First-principles data

1. CsMoBr4 (P21/c): r²SCAN E_form -1.23 eV per atom
2. L12 FePt3 (Pm-3m): r²SCAN E_form -0.30 eV per atom [experiment: formation enthalpy -82.6 kJ/mol, or -0.214 eV per atom (give or take 0.024)]
3. Cs5SnBi2P (Pnma): r2SCAN+rVV10 density ρ 5.10 g cm⁻³, energy relative to competing phases 14 meV atom⁻¹, E_coh per atom 2.31 eV per atom
4. KTaSe2 (P63/mmc), (10-10) surface: r2SCAN+rVV10 surface formation energy 0.67 J m-2
5. (10-13)-oriented LiCuSb surface (P-6m2): r²SCAN surface formation energy 0.61 J m-2
6. NaSn2N2 (R-3m): r2SCAN+rVV10 magnetic moment 0.00 μB/atom
7. TlBa3N3 (P63/m): r²SCAN E_form -0.33 eV per atom
8. Li2YScC2 (R3m): r²SCAN density ρ 3.42 g cm⁻³, E_coh per atom 4.71 eV per atom
9. CuIn5Te8 (I-4m2), temperature: 600, bands: hse06, carriers: holes, doping: 19: AMSET without the carriers' screening of phonons (r2SCAN's bands fitted to HSE06's, with spin-orbit coupling) Seebeck coefficient calculated with AMSET at 600 K and a hole concentration of 10¹⁹ cm⁻³ 400 uV/K, p-type PF_max (AMSET, 600 K) 12.6 μW/(cm K²), maximum p-type power factor along the best axis at 600 K from AMSET 14.4 μW/(cm K²), thermoelectric power factor (PF) anisotropy ratio, best/worst axis, with hole doping optimized for the best axis (AMSET, T = 600 K) 1.6, maximum p-type thermoelectric figure of merit at 600 K (assumed κL) 0.53
10. cubic HfO2: r²SCAN volume 10.7 Å^3/atom [experiment: volume 11.15 Å³/atom (diffraction)]
11. Mg2Nb3AlB12 (P6/mmm), spin-orbit: if heavy: linear response in r2SCAN total EPC strength 0.45
12. (B2P3H12)(BF4) (P1): r2SCAN+rVV10 rigidity modulus 3 GPa, Young's modulus (Y) 9 GPa